Simulation summary

* Ti4GeSi7 [I212121]: r2SCAN mean linear thermal expansion (1000 K) 11.3 ppm/K, mean linear thermal expansion (1300 K) 11.4 ppm/K
* Sr3LaNb3O12 [R3]: r2SCAN rms displacement along one axis at 0 K (Sr) 0.042 Å, rms displacement along one axis at 0 K (La) 0.035 Å, rms displacement along one axis at 0 K (Nb) 0.032 Å, rms displacement along one axis at 0 K (O) 0.061 Å
* ordered inverse spinel MgIn₂O₄ [P4₁22]: r2SCAN formation energy -2.15 eV/atom
* YBiO₃ [Pnma]: r2SCAN (remark: without LO-TO splitting) highest zone-center phonon frequency 552 cm-1
* Sn₂IF₃ [C222₁]: r2SCAN electron Frohlich coupling 3.14, electron polaron binding 86 meV, electron polaron mass 0.97 m_e, hole Frohlich coupling 3.96, hole polaron binding 109 meV, hole polaron mass 2.1 m_e
* Cu₃Mo₂O₉ [P1̄]: r2SCAN mean on site force constant (Cu) 208 N/m, mean on site force constant (Mo) 930 N/m, mean on site force constant (O) 256 N/m
* Cs₂MgFe(CN)₆ [Fm3̄m]: r2SCAN static dielectric constant 8.3
* MoTe₂ [P6̄m2]: r2SCAN + SOC (remark: The undoped crystal's own electrons and holes change the coefficient by 10 μV/K or more up to 10¹⁹ per cm³ at 900 K, and the second set's often at heavier doping and lower temperature too. Those values hang on the gap, and on giving electrons and holes the same relaxation time. r2SCAN usually makes a gap too narrow. HSE06 gives these bands a gap of 1.17 eV) undoped carriers of each sign (600 K) 3.6e+16 per cm³, undoped carriers of each sign (900 K) 1.5e+18 per cm³
* Cu₄In₃AlSe₈ [P1], calculated at 300 K: r2SCAN lattice thermal conductivity within one 100 nm grain (a) 1.9 W/(m K), lattice thermal conductivity within one 100 nm grain (b) 2.0 W/(m K), lattice thermal conductivity within one 100 nm grain (c) 1.9 W/(m K)
* Ca₃SnF₂ [Cmcm], electron transport: r2SCAN + SOC (remark: The undoped crystal's own electrons and holes change the coefficient by 10 μV/K or more up to 10¹⁸ per cm³ at 900 K, and the second set's often at heavier doping and lower temperature too. Those values hang on the gap, and on giving electrons and holes the same relaxation time. r2SCAN usually makes a gap too narrow. HSE06 gives these bands a gap of 1.39 eV) highest power factor over relaxation time (with a coefficient of at least 100 microvolt per K, 300 K) 15 ×10¹⁰ W/(m K² s)
* V₇S₈ [P1̄]: PBEsol+U (remark: without LO-TO splitting) highest zone-center phonon frequency 365 cm-1
* Rb₂Se₂ [P6̄2m]: HSE06 + SOC undoped Seebeck coefficient (a, 900 K) -642 μV/K, undoped Seebeck coefficient (c, 900 K) -879 μV/K
* NiSO₄ [Pmn2₁]: r2SCAN+U (remark: without LO-TO splitting) highest zone-center phonon frequency 1230 cm-1
* CrSbF₁₀ [P2₁/c]: r2SCAN+U+rVV10 and HSE06 electronic permittivity 2.31, ionic permittivity 2.14, refractive index 1.52, birefringence 0.005, reflectance below the gap 0.043, electronic polarisability 11.2 Å³ per formula unit
* Cs₃AuGe₄ [Pmmn]: r2SCAN + SOC (remark: The undoped crystal's own electrons and holes change the coefficient by 10 μV/K or more up to 10¹⁸ per cm³ at 900 K, and the second set's often at heavier doping and lower temperature too. Those values hang on the gap, and on giving electrons and holes the same relaxation time. r2SCAN usually makes a gap too narrow. HSE06 gives these bands a gap of 1.24 eV) undoped conductivity over relaxation time (600 K) 0.00095 ×10¹⁸ per Ω m s, undoped conductivity over relaxation time (900 K) 0.040 ×10¹⁸ per Ω m s
* elpasolite Cs₂LiYCl₆ [Fm3̄m]: r2SCAN+rVV10 volume 28.0 Å³/atom; vs experiment: volume 28.82 Å³/atom (diffraction)
* Ca2ZnAsN [P21/m]: r2SCAN + SOC (remark: The undoped crystal's own electrons and holes change the coefficient by 10 μV/K or more up to 10¹⁸ per cm³ at 900 K, and the second set's often at heavier doping and lower temperature too. Those values hang on the gap, and on giving electrons and holes the same relaxation time. r2SCAN usually makes a gap too narrow. HSE06 gives these bands a gap of 1.45 eV) undoped conductivity over relaxation time (600 K) 0.00064 ×10¹⁸ per Ω m s, undoped conductivity over relaxation time (900 K) 0.031 ×10¹⁸ per Ω m s
* Sr3CaO4 [Cmmm], at 300 K: r2SCAN median free path (heat carriers) 52 nm, median speed (heat carriers) 3.4 km/s, median lifetime (heat carriers) 14 ps
* skutterudite IrP₃, hole transport: HSE06 + SOC Seebeck coefficient at 600 K (doping 1e+18 per cm³) 357 μV/K, Seebeck coefficient at 600 K (doping 1e+19 per cm³) 174 μV/K, Seebeck coefficient at 600 K (doping 1e+20 per cm³) 54 μV/K
* Ba₃Si₂P₄ [C2/c], electron transport: HSE06 + SOC highest power factor over relaxation time (with a coefficient of at least 100 microvolt per K, 300 K) 4.5 ×10¹⁰ W/(m K² s)
* Mg₃Hf₂TiN₆ [C2/m], hole transport: r2SCAN + SOC (remark: The undoped crystal's own electrons and holes change the coefficient by 10 μV/K or more up to 10¹⁸ per cm³ at 900 K, and the second set's often at heavier doping and lower temperature too. Those values hang on the gap, and on giving electrons and holes the same relaxation time. r2SCAN usually makes a gap too narrow. HSE06 gives these bands a gap of 1.73 eV) highest power factor over relaxation time (with a coefficient of at least 100 microvolt per K, 300 K) 14 ×10¹⁰ W/(m K² s)
* Hg₃BeTe₄ [I4̄2m]: r2SCAN+rVV10 isochoric specific heat at 298 K 0.169 J/(g K)
* LaAl₂Ge₂ [P3̄m1]: r2SCAN resistivity at 300 K (a) 18 μΩ cm, resistivity at 300 K (c) 110 μΩ cm
* Ag2MnAlSe4 [I-4]: r2SCAN+rVV10 rms displacement along one axis at 298 K (Ag) 0.184 Å, rms displacement along one axis at 298 K (Mn) 0.141 Å, rms displacement along one axis at 298 K (Al) 0.135 Å, rms displacement along one axis at 298 K (Se) 0.144 Å
* Ba₃Ti₂O₇ [Fmm2], electron transport: r2SCAN + SOC Seebeck coefficient at 300 K (doping 1e+18 per cm³) -599 μV/K, Seebeck coefficient at 300 K (doping 1e+19 per cm³) -402 μV/K, Seebeck coefficient at 300 K (doping 1e+20 per cm³) -210 μV/K, Seebeck coefficient at 300 K (doping 1e+21 per cm³) -48 μV/K
* Li2NiO3 [C2/m]: r2SCAN+U static dielectric constant 15.8
* orthorhombic BaCeO₃ [Pnma]: HSE06 electronic permittivity 4.42, refractive index 2.10, birefringence 0.019, reflectance below the gap 0.126, electronic polarisability 10.9 Å³ per formula unit
* SrTa₂O₆ [C2/m], calculated at 300 K: r2SCAN median free path (heat carriers) 36 nm, median speed (heat carriers) 2.4 km/s, median lifetime (heat carriers) 14 ps
* Li2CeP2 [P-3m1], at 300 K: r2SCAN median free path (heat carriers) 60 nm, median speed (heat carriers) 2.9 km/s, median lifetime (heat carriers) 20 ps
* CaLa2TiO6 [P21/c]: r2SCAN mean phonon frequency (Ca) 269 cm-1, mean phonon frequency (La) 124 cm-1, mean phonon frequency (Ti) 302 cm-1, mean phonon frequency (O) 373 cm-1
* Sc3O2F5 [Pnma], at 600 K: r2SCAN lattice thermal conductivity (a) 3.5 W/(m K), lattice thermal conductivity (b) 2.1 W/(m K), lattice thermal conductivity (c) 2.6 W/(m K)
* Ba₆N₂Te₃ [R3̄c]: r2SCAN+rVV10 rms displacement along one axis at 298 K (Ba) 0.119 Å, rms displacement along one axis at 298 K (N) 0.115 Å, rms displacement along one axis at 298 K (Te) 0.116 Å